## monoclinic Sc2Fe2Si2C (#12)
r²SCAN results
ħω_p: 2.36 eV
RMS Fermi velocity: 2.94 ×10⁵ m/s
interconnect figure of merit ρλ: 28.1 ×10⁻¹⁶ Ω m²
lowest free-carrier plasma energy: 1.72 eV
maximum plasma frequency: 2.86 eV
ρ × λ (best axis): 18.8 ×10⁻¹⁶ Ω m²

## rhombohedral LiTl2Np3O12 (#166)
r²SCAN results
electron effective mass in the ab plane: 34 m₀

## tetragonal Sc5Rh4Al (#123)
r²SCAN results
formation energy: -0.9 eV atom⁻¹

## cubic Au2Si (#225)
r²SCAN results
bulk modulus B: 132 GPa

## rhombohedral potassium metaborate (KBO2) (#167)
r²SCAN results
electron effective mass in the ab plane: 0.73 m₀
electron m* (∥ c): 0.41 m₀

## orthorhombic La2PtCuGe4 (#38)
r²SCAN results
CIE L*: 77
CIE 1976 a* coordinate: -1
yellowness (b*): 5
chroma in the CIE L*a*b* colour space: 5

## triclinic Fe7(HPO4)4(PO4)2 (#2)
r2SCAN+U results
atomic volume: 11 Å^3/atom
experimental value: volume 10.49 Å³/atom (293 K, diffraction)

## rhombohedral La2TaIr3 (#166)
r²SCAN results
electronic density of states at the Fermi level N(EF): 0.55 per eV per atom

## rhombohedral CaLa3Y3Se8 (#166)
r2SCAN+rVV10 results
bare intraband plasma frequency ħω_p: 3.96 eV
smallest principal Drude plasma energy ħω_p: 3.87 eV
lowest plasmon frequency: 1.72 eV
optical transparency window width ΔE above the plasmon: 0.00 eV
solar absorptance of an opaque sample: 61 %
fraction of daylight transmitted by a 10-nm-thick film: 82 %

## tetragonal PdAuSn4 (#123)
r²SCAN results
atomic volume: 24 Å^3/atom

## V2CrRh (P4/mmm)
r²SCAN results
position of the reflectivity dip: 550 nm
reflectivity at the bottom of the spectral dip: 57 %

## Sr2MgIn3Sn4 (P-4m2)
r²SCAN results
5s-projected electron count per In site in the occupied bands: 1.2
EF-referenced center of mass of the occupied In 5s partial DOS: -6.11 eV
5p-projected electron count per In site in the occupied bands: 2.2
EF-referenced center of mass of the occupied In 5p partial DOS: -3.75 eV
5s-projected electron count per Sn site in the occupied bands: 1.5
EF-referenced center of mass of the occupied Sn 5s partial DOS: -7.42 eV